Calculated properties

MACE-MPA-0+D3(BJ) (machine-learned potential) run on LiBiZr2O6 (Pmm2) finished: wavenumber of the lowest-lying optical phonon at the Brillouin zone centre (negative if imaginary) = -107.3 cm-1
PBEsol run on A15 PtNb3, (001)-plane biaxial strain: +1% finished: computed bandgap energy = 0.00 eV; vs measured: unstrained PtNb3 (A15, Pm-3n): band gap 0 eV (a metal, no gap)
r²SCAN+rVV10 run on In2SbBr (P-6m2) finished: density of states within about 0.2 eV of the Fermi energy = 0.274 states/eV per atom
PBE+D3(BJ) run on BiI (P63/mmc) finished: density of states within about 0.2 eV of the Fermi energy = 1.032 states/eV per atom, mean Fermi velocity ⟨vF⟩ = 4.738 10⁵ m/s, energy relative to the C2/m (form 1) phase = 770.7 meV atom⁻¹
PBEsol run on HfMgCaGe2 (Cmmm), (001)-plane biaxial strain: -1% finished: V/N = 20.0 Å^3/atom
PET-OMat-S (machine-learned potential) run on WPt (P4/nmm) finished: incompressibility = 252 GPa
PBE run on CdMnTe2 (R3m), alternating spin-up and spin-down (0001) planes finished: max. atomic spin moment ms = 4.887 μB
CHGNet 0.3.0 (machine-learned potential) run on Ba2LaAg5S6 (C2/m), +2.4% biaxial strain in the (001) plane, other dimensions held finished: energy relative to the unstrained structure = 6.936 meV atom⁻¹, ⟨σ∥⟩ (tension positive) = 1.791 GPa
r2SCAN run on SnSi3C2Ge2 (Cm), (001)-plane biaxial strain: -0.5% finished: computed bandgap energy = 0.00 eV
WC run on 2H-SiC, B4-type starting model finished: V/N = 10.5 Å^3/atom; vs measured: volume 10.34 Å³/atom (diffraction)
SCAN run on TlAgGe2O6 (R-3) (remark: doubtful: it includes the strain energy of another functional's geometry) finished: formation energy from the elements = -1.15 eV atom⁻¹
PET-OMAD-S (machine-learned potential) run on ZnMgO2 (R3m) finished: shear modulus (VRH average) = 42.78 GPa, isotropic Young's modulus in the Voigt–Reuss–Hill (VRH) scheme = 115.6 GPa, c11 = 207.3 GPa, c12 = 102.0 GPa, c13 = 82.68 GPa, c33 = 213.1 GPa
PET-OMat-S+D3(BJ) (machine-learned potential) run on α-Ge3N4, [0001] axis strained uniaxially by +1% finished: V/N = 12.6 Å^3/atom
PBEsol run on PtRhAl4 (P4/mmm), +4.5% uniaxial strain along [100], other dimensions held (remark: doubtful) finished: energy relative to the unstrained structure = 25.00 meV atom⁻¹
PBE+U run on melilite-type MnSr2Ge2O7 finished: unit cell dimension a = 8.391 angstrom, cell length c = 5.399 angstrom; vs measured: a = 8.287, c = 5.319 Å (295 K, powder XRD)
PBEsol run on Pt4SiGe3 (Pm), (010)-plane biaxial strain: -1% finished: V/N = 15.7 Å^3/atom
r2SCAN run on AlGaBiInSb4 (Aem2), (100)-plane biaxial strain: -1% finished: V/N = 33.9 Å^3/atom
PBE run on Ruddlesden–Popper Ru2Sr3O7 (I4/mmm) finished: density of states within about 0.4 eV of the Fermi energy = 0.387 states/eV per atom, DOS spin polarization near EF = -28.71 %
SevenNet-0+D3(BJ) (machine-learned potential) run on KLiTa2O6 (Pmm2) finished: incompressibility = 164 GPa
PBEsol run on rhombohedral Sb, (10-10)-plane biaxial strain: -1.5% (remark: doubtful: the k-mesh, or the interpolation on it, may be too coarse) finished: density of states within about 0.2 eV of the Fermi energy = 0.090 states/eV per atom
PBE+D3 run on CdI2-type MgI2 (P-3m1) (remark: doubtful) finished: electron effective mass m* = 0.49 m0
PBE run on Ni2AsSb (P-6m2), at a pressure of 8 GPa finished: unit cell dimension a = 3.743 angstrom, cell length c = 5.016 angstrom, mass density = 8.572 g/cc, average nearest-neighbor distance = 2.448 angstrom, shortest As–neighbor distance in the first coordination shell = 2.471 angstrom, distance from arsenic to the furthest atom in its first coordination sphere = 2.471 angstrom
PBE run on Al8Fe4Nd (I4/mmm) finished: formation energy from the elements = -0.40 eV atom⁻¹
HSE06 run on Fe6Zn2BN (P4/mmm) finished: computed bandgap energy = 0.00 eV
PET-OMat-S (machine-learned potential) run on FeCoB2 (Pmn21) finished: incompressibility = 276 GPa
HSE06 run on ScGaCu2O4 (P-3m1), using the Cu2GaAlO4 cell parameters finished: computed minimum direct energy gap = 3.423 eV
PBE run on VN (P63mc), (0001)-plane biaxial strain: +1% finished: V/N = 10.8 Å^3/atom; vs measured: unstrained VN (Fm-3m): volume 8.79 Å³/atom (diffraction)
PBEsol run on Co5Y (P6/mmm), [0001] axis strained uniaxially by -1.5% finished: total magnetic moment per atom = 1.14 μB per atom; vs measured: unstrained Co5Y (P6/mmm): saturation moment per atom 1.32 μB (0 K)
PBE run on wurtzite BN, (0001)-plane biaxial strain: +3%, cell clamped out of plane finished: total (electronic + ionic) dielectric constant = 7.2; vs measured: unstrained BN (cubic): static permittivity 7.1 (polycrystal, 298 K, hot-pressed compact of crystallites, infrared reflectivity oscillator analysis)
MACE-MPA-0 (machine-learned potential) run on Sc4AlN5 (Immm), +4.5% biaxial strain in the (001) plane finished: V/N = 11.8 Å^3/atom
PBE+U run on MnFe2K5O6 (I-42d) finished: formation energy from the elements = -1.60 eV atom⁻¹
PET-OMat-S (machine-learned potential) run on MnBiO3 (R3m), (11-20)-plane biaxial strain: -2% finished: energy relative to the unstrained structure = 5.648 meV atom⁻¹, ⟨σ∥⟩ (tension positive) = -3.466 GPa